Computed values

When monoclinic Hf5NbN6 (No. 12) (+0.75% equibiaxial strain in (001)) is calculated with PET-OMat-S (machine-learned potential), the cell volume per atom is 11.7 Å3/atom.
We ran DFT-PBEsol on rhombohedral KLiBi2O6 (No. 155) (uniaxial [1-100] strain of -2%) and found that its cell volume per atom is 13.5 Å3/atom.
We ran GFN1-xTB (tight binding) on trigonal WMoS3Se (No. 156) (remark: doubtful: it relaxed to a cell whose proportions differ from the given one's by over 8%) and found that its cell volume per atom is 17.7 Å3/atom.
When monoclinic AlB4N3As2 (No. 8) is calculated with DFT-PBEsol, the cell volume per atom is 10.1 Å3/atom.
When rhombohedral Ga2Te3 (gallium sesquitelluride) (No. 166) is calculated with DFT (LDA), the cell volume per atom is 25.4 Å3/atom.
When tetragonal Ba2CaTa3O9 (No. 123) is calculated with MACE-MPA-0 (machine-learned potential), the cell volume per atom is 13.7 Å3/atom.
In experiments on unstrained Sn (I41/amd), the volume is 27.05 Å³/atom (diffraction). When β-Sn (I41/amd) (+1% biaxial strain in the (001) plane) is calculated with DFT-PBE, the cell volume per atom is 28.8 Å3/atom.
In experiments on BaS2 (C2/c), the volume is 29.04 Å³/atom (diffraction). When BaS2 (C2/c) is calculated with AM05, the cell volume per atom is 28.8 Å3/atom.
When trigonal Li2CuBr3 (No. 164) is calculated with DFT-PBEsol, the cell volume per atom is 19.5 Å3/atom.
When monoclinic In3AlSb4 (No. 8) (+1% equibiaxial strain in (010)) is calculated with DFT-PBEsol, the cell volume per atom is 33.6 Å3/atom.
We ran PET-MAD-S 1.6 (machine-learned potential) on WAs (P63mc) and found that its cell volume per atom is 17.2 Å3/atom.
When trigonal Hf2SnSe6 (No. 164) is calculated with PBE+D3(BJ), the cell volume per atom is 24.8 Å3/atom.
We ran DFT-PBEsol on monoclinic Cu2InAlO4 (No. 12) (-0.5% equibiaxial strain in (010)) and found that its cell volume per atom is 11.7 Å3/atom.
When monoclinic Mo3ReS8 (No. 6) (-0.8% equibiaxial strain in (001)) is calculated with GFN1-xTB (tight binding) (remark: doubtful: it relaxed to a cell whose proportions differ from the given one's by over 8%), the cell volume per atom is 17.3 Å3/atom.
When monoclinic Sn2HfGeSi2N8 (No. 6) (-0.8% equibiaxial strain in (001)) is calculated with PET-OMAD-S (machine-learned potential), the cell volume per atom is 13.5 Å3/atom.
We ran DFT-PBEsol on trigonal Ga3InSb4 (No. 156) and found that its cell volume per atom is 30.0 Å3/atom.
We ran rev-vdW-DF2 on NiSbO3 (P4mm) and found that its cell volume per atom is 11.3 Å3/atom.
When Ba2SnPbO6 (I4/m) is calculated with SevenNet-l3i5 (machine-learned potential), the cell volume per atom is 15.6 Å3/atom.
When Ge2As2STe4 (Cm) is calculated with DFT (LDA), the cell volume per atom is 26.2 Å3/atom.
We ran DFT-PBEsol on Cd4Ga2O7 (P63/mmc) and found that its cell volume per atom is 13.7 Å3/atom.
As measured, InSb (F-43m) at ambient pressure has a volume of 34.12 Å³/atom (diffraction). When InSb (indium monoantimonide) (at p = 2 GPa) is calculated with DFT (r2SCAN), the cell volume per atom is 33.8 Å3/atom.
When Ni12CdAl3 (P4/mmm) is calculated with DFT-PBE, the cell volume per atom is 11.8 Å3/atom.
When monoclinic Ge2SnN4 (No. 11) is calculated with PET-MAD-S 1.6 (machine-learned potential), the cell volume per atom is 13.7 Å3/atom.
When orthorhombic Au4In3Sn (No. 25) (-3% equibiaxial strain in (010)) is calculated with PET-OMat-S (machine-learned potential), the cell volume per atom is 21.6 Å3/atom.
We ran DFT-PBE on tetragonal Fe3Co2Pt (No. 123) and found that its cell volume per atom is 12.3 Å3/atom.
When tetragonal LiAg2BN2 (No. 139) is calculated with DFT-PBEsol, the cell volume per atom is 13.6 Å3/atom.
We ran DFT (r2SCAN) on monoclinic Si4CSn3 (No. 6) and found that its cell volume per atom is 22.0 Å3/atom.
When trigonal AuBO2 (No. 156) is calculated with DFT (r2SCAN), the cell volume per atom is 9.9 Å3/atom.
When tetragonal FeNi2 (No. 139) is calculated with EAM (force field), the cell volume per atom is 10.5 Å3/atom.
When trigonal VMnAlC (No. 164) (ordered, space group P3m1, 0% unlike pairs) is calculated with DFT-PBE, the cell volume per atom is 11.7 Å3/atom.
When rhombohedral CaSrNF (No. 160) is calculated with vdW-DF-cx, the cell volume per atom is 17.0 Å3/atom.
Experimentally, TiFeO3 (R-3) has a volume of 10.53 Å³/atom (diffraction). We ran SevenNet-0 (machine-learned potential) on rhombohedral TiFeO3 (No. 160) and found that its cell volume per atom is 15.8 Å3/atom.